DFT results

According to PBEsol, SiGe (space group R-3m) (+0.75% biaxial strain in the (0001) plane) has a lattice constant a of 3.958 Å, a lattice constant c of 19.20 Å, a density of 3.852 g/cm³, a mean distance to the nearest neighbour of 2.404 Å, a shortest distance from Ge to its first shell of neighbours of 2.409 Å and a longest distance from Ge to its first shell of neighbours of 2.438 Å.
According to PBEsol, Ta3WVC5 (space group Imm2) has a lattice constant a of 3.089 Å, a lattice constant b of 4.372 Å, a lattice constant c of 15.47 Å, a density of 13.32 g/cm³ and a mean distance to the nearest neighbour of 2.167 Å.
According to MS2, Zr$_{2}$NbV$_{2}$Re (space group No. 12) (remark: doubtful: it includes the strain energy of another functional's geometry) has a formation energy of -0.2 eV per atom.
According to WC, YAgO2 (space group P-6m2) (started as P3m1) has a formation energy of -2.1 eV per atom.
When AlP (phase not stated) is measured, the smallest direct gap is 3.62 eV (77 K). At the PBE0@PBE level, 2H-aluminium phosphide shows a calculated smallest direct gap of 3.811 eV.
According to MACE-MPA-0 (machine-learned potential), W2NbCN2 (space group Pm) (remark: without LO-TO splitting) has a highest zone-center phonon of 616 cm⁻¹.
At the r2SCAN level, NbSTe (space group No. 160) shows a density of states within about 0.2 eV of the Fermi level of 0.927 states/eV per atom and a mean Fermi velocity of 2.268 10⁵ m/s.
According to PBEsol, a 2D sheet of gallium(II) telluride (GaTe) has a lattice constant a of 4.051 Å, a mean distance to the nearest neighbour of 2.544 Å, a height between the outermost atoms of 4.971 Å, a shortest distance from Ga to its first shell of neighbours of 2.425 Å and a longest distance from Ga to its first shell of neighbours of 2.663 Å.
At the PBEsol level, TaNbO5 (space group P2/m) (+2.25% biaxial strain in the (001) plane) shows an electron effective mass of 1.16 electron masses.
According to PBE, AuBiO$_{2}$ (space group No. 99) has a mean Fermi velocity of 2.332 10⁵ m/s.
At the PBEsol level, SrAl2HfO6 (space group R32) shows a calculated band gap of 3.7 eV.
In experiments on HfGeO4 (I41/a), the volume is 10.34 Å³/atom (diffraction). At the r2SCAN level, hafnium germanate (HfGeO$_{4}$) (space group No. 113) shows a volume of 11 Å³ per atom.
At the PBE level, Fe5Co3 (space group Cmmm) (-1.5% biaxial strain in the (001) plane) shows a density of states within about 0.2 eV of the Fermi level of 0.755 states/eV per atom, a spin polarisation near the Fermi level of -43.30 %, a largest spin moment on one atom of 2.577 μB, an energy relative to the unstrained cell of 6.358 meV/atom and a mean in-plane stress, positive in tension of -5.811 GPa.
At the LDA level, TiVO$_{4}$ (space group No. 119) shows a density of states within about 0.2 eV of the Fermi level of 0.547 states/eV per atom, a spin polarisation near the Fermi level of 89.11 % and a largest spin moment on one atom of 0.860 μB.
At the PBEsol level, Li$_{4}$NCl (space group No. 166) (-3% (0001) biaxial strain, out-of-plane dimension fixed) (remark: without LO-TO splitting) shows a highest zone-center phonon of 637 cm⁻¹.
At the PBEsol level, C40 tantalum disilicide (space group No. 181) ((11$\bar{2}$0) in-plane biaxial strain of -1.5%) shows a density of states within about 0.2 eV of the Fermi level of 0.323 states/eV per atom, an energy relative to the unstrained cell of 10.25 meV/atom and a mean in-plane stress, positive in tension of -7.882 GPa.
When MoO3 (orthorhombic alpha-MoO3, Pnma) is measured, the smallest direct gap is 3.2 eV (nanostructure, diffuse reflectance spectroscopy). According to GW (G₀W₀@PBE), molybdenum(VI) oxide (MoO$_{3}$) (space group No. 63) (at 4 GPa) has a calculated smallest direct gap of 1.430 eV.
At the PET-OMAD-S (machine-learned potential) level, ordered Sc$_{0.6}$Ga$_{0.4}$N (space group No. 12) (remark: without LO-TO splitting) shows a highest zone-center phonon of 672 cm⁻¹.
According to GFN1-xTB (tight binding), ordered WS$_{1.5}$Se$_{0.5}$ (space group No. 156) (uniaxially strained by +1% along [11$\bar{2}$0]) has a hole mass (harmonic mean over directions) of 0.695 m_e, an energy relative to the unstrained cell of 1.015 meV/atom and a uniaxial stress, positive in tension of 1.842 GPa.
According to SevenNet-l3i5 (machine-learned potential), Cd$_{2}$Ru$_{2}$O$_{7}$ (space group No. 227) has a shear modulus (Hill average) of 64.10 GPa, a Young's modulus (Hill average) of 171.2 GPa, an elastic constant C11 of 246.2 GPa, an elastic constant C12 of 136.7 GPa, an elastic constant C44 of 71.21 GPa and a Poisson's ratio (Hill average) of 0.335.
According to PBE, a sheet of Sn3GeSSe7 has a calculated band gap of 0.5 eV.
At the rigid-ion Morse (force field) level, Ba2TiSi2O8 (space group P4bm) (-1.5% biaxial strain in the (100) plane) shows an energy relative to the unstrained cell of 2.670 meV/atom and a mean in-plane stress, positive in tension of -1.993 GPa.
According to WC, a sheet of SnHfSSe3 has a calculated band gap of 0.0 eV.
In experiments on KBr (Fm-3m) at ambient pressure, the electron mass is 0.7 m_e (polaron, cyclotron resonance). According to PBE+D3(BJ), rock-salt KBr (space group Fm-3m) (at 4 GPa) has an electron effective mass of 0.35 electron masses.
According to SevenNet-l3i5 (machine-learned potential), Ca$_{3}$MgO$_{4}$ (space group No. 123) has a lowest optical phonon at the zone centre (negative if imaginary) of -90.36 cm⁻¹.
At the PBE level, Ir$_{4}$ZrGa$_{3}$ (space group No. 229) (constrained to the Ir$_{4}$AlGa$_{3}$ lattice) shows a density of states within about 0.2 eV of the Fermi level of 0.597 states/eV per atom.
According to PBE0, WMoSe3Te (space group P3m1) (-2.25% uniaxial strain along [11-20], other dimensions held) has a calculated band gap of 1.9 eV.
At the EAM (force field) level, NiAg (space group No. 166) (at 1.5 GPa) shows a volume of 14 Å³ per atom.
In the lab, KLaTiO4 (P4/nmm) at ambient pressure shows a = 3.841, c = 13.47 Å (298 K, diffraction). At the PBEsol level, KLaTiO4 (space group P4/nmm) (at 7.5 GPa) shows a lattice constant a of 3.755 Å, a lattice constant c of 13.05 Å, a density of 5.230 g/cm³, a mean distance to the nearest neighbour of 2.071 Å, a shortest distance from K to its first shell of neighbours of 2.560 Å and a longest distance from K to its first shell of neighbours of 2.661 Å.
At the r²SCAN+rVV10 level, Janus SnSSe shows a volume of 25 Å³ per atom.
According to PBE, Li$_{2}$TlAl (space group No. 225) has a formation energy of -0.1 eV per atom.
According to PBE+D3(BJ), CuAu-type In$_{0.5}$Ga$_{0.5}$As (uniaxially strained by -1.5% along [110]) has a volume of 26 Å³ per atom.